First-principles data

Q: What does PBEsol give for Ge₇Si (space group P3m1) (remark: without LO-TO splitting)?
A: The highest zone-center phonon is 392 cm⁻¹.

Q: What does PET-OMat-S (machine-learned potential) give for BAlAs₂ (space group P3m1)?
A: The volume is 18.7 Å³ per atom.

Q: What does rev-vdW-DF2 give for PbCdCl4 (space group P2/m)?
A: The bulk modulus is 20 GPa.

Task: estimate the r²SCAN result for LiCo₂Ga₃O₈ (space group Pmna).
Answer: magnetic moment 0.00 μB per atom

Task: estimate the PET-OMat-S (machine-learned potential) result for TaMnP (space group P4/nmm).
Answer: formation energy -0.73 eV per atom

Experimentally, HfN (Fm-3m) has a band gap of 0 eV (a metal, no gap).
Q: What does MS2 give for WC-type hafnium nitride?
A: The calculated band gap is 0.00 eV.

Q: What does PBEsol give for an isolated sheet of InGaS₂ (constrained to the InGaSe₂ lattice)?
A: The mean distance to the nearest neighbour is 2.473 Å, the height between the outermost atoms is 4.750 Å and the mean distance from the S site to its 3 nearest neighbours is 2.473 Å.

Q: What does PET-MAD-S 1.6 (machine-learned potential) give for MgZnSe₂ (space group P3m1) (biaxially strained by +0.8% in the (0001) plane)?
A: The energy relative to the unstrained cell is 0.961 meV/atom and the mean in-plane stress, positive in tension is 0.774 GPa.

When CdIn2O4 (Fd-3m) is measured, the volume is 13.75 Å³/atom (diffraction).
Q: What does PBEsol give for cubic spinel cadmium indate?
A: The volume is 13.8 Å³ per atom.

Task: estimate the PBE+D3(BJ) result for an isolated sheet of BiI₃ (bismuth triiodide).
Answer: ionization energy 6.35 eV

Q: What does WC give for CdAl₃ (space group P-6m2)?
A: The volume is 17.6 Å³ per atom.

In experiments on H2CdO2 (Cm), the volume is 9.85 Å³/atom (diffraction).
Q: What does SevenNet-0+D3(BJ) (machine-learned potential) give for H2CdO2 (space group P3m1)?
A: The volume is 10.8 Å³ per atom.